Relaxed structures from a DFT study of Ga on Ti's site in BaTiO3 (P4mm)

They can include metastable forms and reference structures, such as a clean host or a free molecule. Learned potentials proposed many of the starting structures, and made any amorphous part.

A periodic cell (Ba12GaO36Ti11, charge +1), relaxed in r2SCAN with forces of up to 0.25 eV/Å left:
60
Lattice="-3.972 -7.944 -4.1134 3.972 -7.944 4.1134 -7.944 3.972 4.1134" pbc="T T T"
Ti -5.929 -5.966 -2.167
O -1.977 -11.925 -2.038
O -3.944 -9.93 -2.037
O -5.953 -7.952 -2.018
O -7.926 -5.964 -1.998
O -3.95 -5.961 -2.039
O -1.976 -3.957 -1.993
Ga -1.985 -5.928 -1.81
Ba -0.11 -11.888 0.035
O -5.947 -9.92 -0.003
Ba -3.973 -7.939 -0.032
Ba -0.027 -7.942 0.011
Ba -7.95 -3.959 -0.017
Ba -3.991 -3.963 -0.021
Ba -0.002 -3.952 -0.001
O -1.977 -13.911 0.107
O -1.984 -9.902 0.101
O -9.904 -5.958 0.096
O -2.005 -5.964 0.126
O -5.971 -1.984 0.122
O -1.973 -1.976 0.096
O -5.955 -6.053 0.221
Ti -5.96 -10.138 1.808
Ti -9.946 -5.921 1.948
O -3.956 -10.005 1.994
Ti -2.039 -9.918 1.956
Ti -1.979 -5.953 2.012
O -9.916 -3.935 2.029
Ti -2.023 -1.973 1.956
Ti -6.006 -1.923 1.973
O -5.939 -11.951 2.13
O -1.981 -11.932 2.142
O 0.015 -9.938 2.096
O -2 -7.955 2.12
O 1.979 -7.945 2.089
O -7.905 -5.997 2.135
O -4.001 -6.013 2.146
O -0.028 -5.971 2.086
Ti -5.973 -5.794 2.062
O -5.967 -3.973 2.098
O -2.002 -3.987 2.103
O -7.957 -1.976 2.064
O -3.982 -1.995 2.087
O -5.933 -0.003 2.116
O -5.962 -8.309 2.568
O -5.971 -9.394 3.66
Ba 0.05 -4.01 4.029
Ba 0.02 -7.951 4.067
Ba -3.995 -4.006 4.067
Ba -3.977 0.01 4.094
Ba -3.903 -7.903 4.158
O -5.961 -5.949 4.208
O -1.952 -5.949 4.22
O -5.993 -1.998 4.175
Ti -5.929 -2.009 6.026
Ti -5.99 -6.001 6.087
Ti -1.968 -5.992 6.089
O -3.987 -2.069 6.077
O -3.922 -5.954 6.211
Ba -3.977 -3.952 8.206

A periodic cell (Ba12GaO36Ti11, charge +1), relaxed in r2SCAN with forces of up to 0.31 eV/Å left:
60
Lattice="-3.972 -7.944 -4.1134 3.972 -7.944 4.1134 -7.944 3.972 4.1134" pbc="T T T"
Ti -5.928 -5.967 -2.126
O -5.95 -7.953 -1.978
O -7.959 -5.966 -1.978
O -3.924 -6.019 -2.016
O -1.969 -3.885 -1.999
O -3.979 -10.025 -1.893
Ti -2.047 -10.16 -1.772
Ba -7.882 -3.928 -0.059
Ba -4.015 -7.95 0.006
O -1.968 -6.014 0.01
Ba -3.963 -3.978 -0.01
Ba -0.02 -3.959 -0.018
O -2.008 -13.89 0.148
O -5.986 -9.93 0.135
O -1.966 -9.914 0.071
O -5.967 -5.951 0.113
O -5.938 -1.946 0.071
O -1.969 -1.975 0.156
O -9.916 -5.502 0.484
O -9.922 -4.386 1.543
Ti -2.008 -5.959 1.897
Ti -6.002 -9.929 2.05
Ti -6.006 -5.971 1.966
Ti -5.99 -1.985 1.992
Ti -2 -1.981 2.002
Ga -9.92 -1.802 1.962
O -5.946 -11.94 2.077
O -1.937 -11.901 2.107
O -7.966 -9.931 2.089
O -3.909 -9.936 2.078
Ti -1.99 -9.908 2.095
O 0.02 -9.907 2.097
O -1.965 -7.953 2.085
O -5.92 -7.942 2.084
O 1.975 -7.927 2.09
O -3.934 -5.977 2.072
O 0.011 -5.962 2.075
O -1.994 -4.01 2.08
O 1.991 -4.018 2.08
O -5.955 -3.948 2.088
O -7.971 -2.022 2.071
O -3.995 -1.98 2.107
O -7.892 -6.039 2.199
O -5.974 0.032 2.177
O -5.952 -9.904 4.102
Ba -7.907 -7.996 4.145
Ba -3.99 -7.94 4.076
Ba 0.018 -7.945 4.106
Ba 3.904 -7.892 4.067
Ba -7.94 -3.981 4.072
Ba -3.972 -3.965 4.052
Ba -3.974 0.004 4.106
O -1.986 -5.985 4.174
O -5.923 -5.937 4.232
Ba -0.049 -4.016 4.158
O -5.976 -2.001 4.19
Ti -2.001 -5.938 5.972
Ti -5.99 -2.058 6.038
Ti -5.961 -5.962 6.066
O -3.929 -5.929 6.253
